Computed values

## ordered KCl0.5Br0.5 (P-1)
r²SCAN results
volume per atom: 33.5 A^3/atom

## L10 iron platinum (P4/mmm), +0.5% biaxial strain in the (001) plane
GGA-PBEsol results
volume per atom: 13.5 A^3/atom
measured: unstrained FePt (P4/mmm): volume 13.80 Å³/atom (diffraction)

## ordered ZnS0.6Se0.2Te0.2 (R3m)
GGA-PBE results
remark: without LO-TO splitting
top zone-centre optical mode: 319 cm⁻¹

## NbWS4 (Cm), -2.4% biaxial strain in the (100) plane
GFN1-xTB (tight binding) results
volume per atom: 15.6 A^3/atom

## 4H-Au (P63/mmc)
LDA results
total density of states (TDOS) at E_F: 0.298 states/eV per atom

## 312 MAX phase Ti3C2Sn
GGA-PBEsol results
density of states N(E) averaged over approximately E_F ± 0.4 eV: 0.328 states/eV per atom

## epsilon-indium(II) selenide, +1.5% biaxial strain in the (0001) plane
PBE+D3(BJ) results
out-of-plane strain normal to (0001): -1.175 %

## cuprite red copper oxide, +1.2% biaxial strain in the (001) plane
AM05 results
lowest ω_opt(Γ) (< 0 if imaginary): 55.47 cm⁻¹

## Sr2ZrRuO6 (I4/m), at 1.5 GPa
GGA-PBE results
net magnetic moment μ: 0.20 μ_B/atom

## SiWO5 (I4mm)
GGA-PBE results
remark: doubtful
CBM effective mass: 1.11 m_e

## CuAlSn2O6 (R3)
MACE-MPA-0 (machine-learned potential) results
volume per atom: 11.3 A^3/atom

## Be4TiV (F-43m), +2.4% biaxial strain in the (110) plane, other dimensions held
GGA-PBEsol results
remark: doubtful
energy relative to the unstrained structure: 11.26 meV atom⁻¹

## ordered Mg0.75Zn0.25O (C2/c)
GGA-PBEsol results
energy per atom referenced to the C2/m-ordered phase with 42% unlike pairs: -0.007 meV atom⁻¹

## Co2Ta2VO8 (C2/c)
PBE+U results
maximum atom-resolved spin moment: 2.700 Bohr magnetons

## TaNb2C3 (P-3m1)
GGA-PBE results
formation energy from the elements: -0.63 eV/atom

## BaPbP (P-6m2)
GGA-PBE results
lowest ω_opt(Γ) (< 0 if imaginary): 58.69 cm⁻¹